{"formula": "monoclinic WPt₂Te₆", "sg": "C2/m", "xc": "PBEsol", "mean distance from the W site to its 6 nearest neighbours [Å]": 2.724}
{"formula": "rock-salt ScN", "sg": "Fm-3m", "case": "+3% uniaxial strain along [001]", "xc": "AM05", "energy relative to the unstrained cell [meV/atom]": 10.36, "uniaxial stress, positive in tension [GPa]": 9.467}
{"formula": "trigonal WMo₃N₄", "sg": "P3̄m1", "case": "uniaxially strained by -1.5% along [0001]", "xc": "r²SCAN", "volume [Å³ per atom]": 10}
{"formula": "trigonal Cd₃HgTe₄", "sg": "P3m1", "case": "(0001)-plane biaxial strain: +0.5%", "xc": "Stillinger-Weber (force field)", "volume [Å³ per atom]": 34}
{"formula": "trigonal NbWSe₂Te₂", "sg": "P3m1", "xc": "PBE", "remark": "doubtful: it includes the strain energy of another functional's geometry", "energy of formation [eV per atom]": -0.5}
{"formula": "MgZn7O8", "sg": "Cm", "xc": "PBEsol", "shortest distance from Mg to its first shell of neighbours [Å]": 1.960, "longest distance from Mg to its first shell of neighbours [Å]": 1.977}
{"formula": "HfN", "sg": "P63/mmc", "xc": "PBE", "remark": "doubtful", "mean Fermi velocity [10⁵ m/s]": 6.523}
{"formula": "wurtzite boron nitride", "case": "(101̄0)-plane biaxial strain: -1%", "xc": "PBE", "lattice constant c [Å]": 4.182, "density [g/cm³]": 3.515, "mean distance to the nearest neighbour [Å]": 1.557, "shortest distance from N to its first shell of neighbours [Å]": 1.557, "longest distance from N to its first shell of neighbours [Å]": 1.567, "strain normal to the (10-10) plane [%]": 0.207, "experiment": "unstrained BN (w-BN, P63mc): a = 2.55, c = 4.213 Å (298 K, X-ray structural analysis); unstrained BN (wurtzite, P63mc): density 3.48 g/cm³ (300 K)"}
{"formula": "Fe2CoPd", "sg": "P2/m", "xc": "r²SCAN", "density of states within about 0.2 eV of the Fermi level [states/eV per atom]": 0.778, "mean Fermi velocity [10⁵ m/s]": 3.373, "spin polarisation near the Fermi level [%]": -64.65, "largest spin moment on one atom [μB]": 3.035}
{"formula": "monoclinic Pt₂Co₂SiGe₃", "sg": "Pm", "xc": "r²SCAN", "mean distance from the Co site to its 10 nearest neighbours [Å]": 2.575}
{"formula": "orthorhombic WTi₃Si₄", "sg": "Pmm2", "case": "uniaxially strained by -3% along [001]", "xc": "PET-MAD-S 1.6 (machine-learned potential)", "volume [Å³ per atom]": 15}
{"formula": "cubic YAuAl", "sg": "F4̄3m", "xc": "MACE-MPA-0 (machine-learned potential)", "longitudinal speed of sound in a polycrystal [km/s]": 3.604, "transverse speed of sound in a polycrystal [km/s]": 1.716, "elastic Debye temperature [K]": 197.9}
{"formula": "orthorhombic TaTiO₄", "sg": "Cmmm", "xc": "PBE", "volume [Å³ per atom]": 11}
{"formula": "cubic lanthanum aluminum oxide", "case": "(001)-plane biaxial strain: +1%", "xc": "PBEsol", "mean electron mass [electron masses]": 0.53}
{"formula": "CoVO4", "sg": "Cmmm", "xc": "r²SCAN", "remark": "doubtful: it includes the strain energy of another functional's geometry", "energy of formation [eV per atom]": -2.0}
{"formula": "calcite-type vanadium(III) borate", "sg": "R3̄c", "case": "(0001)-plane biaxial strain: -1%", "xc": "PBE", "net moment [μB per atom]": 0.4, "experiment": "unstrained VBO3 (R-3c): saturation moment per atom 0.362 μB (single crystal, static magnetisation)"}
{"formula": "orthorhombic YSc₄N₅", "sg": "Immm", "case": "(001)-plane biaxial strain: -1.6%", "xc": "PBEsol", "volume [Å³ per atom]": 12}
{"formula": "trigonal HfZrS₄", "sg": "P3̄m1", "case": "(0001)-plane biaxial strain: +4.5%, cell clamped out of plane", "xc": "LDA", "theoretical band gap [eV]": 0.9}
{"formula": "trigonal In₄TeSe₂S", "sg": "P3m1", "xc": "PBE+D3(BJ)", "volume [Å³ per atom]": 30}
{"formula": "WMoS4", "sg": "P-6m2", "xc": "PBE+D3(BJ)", "remark": "without LO-TO splitting", "top optical phonon [cm⁻¹]": 467}
{"formula": "orthorhombic TiAl₂", "sg": "Cmmm", "case": "(001)-plane biaxial strain: +1.5%", "xc": "EAM (force field)", "energy relative to the unstrained cell [meV/atom]": 1.488, "mean in-plane stress, positive in tension [GPa]": 0.873}
{"formula": "trigonal K₃BrI₂", "sg": "P3̄m1", "xc": "PBE", "mean electron mass [electron masses]": 0.36}
{"formula": "α-trisilicon tetranitride", "sg": "P31c", "case": "(0001)-plane biaxial strain: +1.5%, cell clamped out of plane", "xc": "PBEsol", "mean distance to the nearest neighbour [Å]": 1.746, "shortest distance from N to its first shell of neighbours [Å]": 1.740, "longest distance from N to its first shell of neighbours [Å]": 1.766}
{"formula": "zincblende gallium(III) phosphide", "xc": "PBEsol", "static permittivity": 13, "experiment": "static permittivity 11.1 (zincblende, 300 K)"}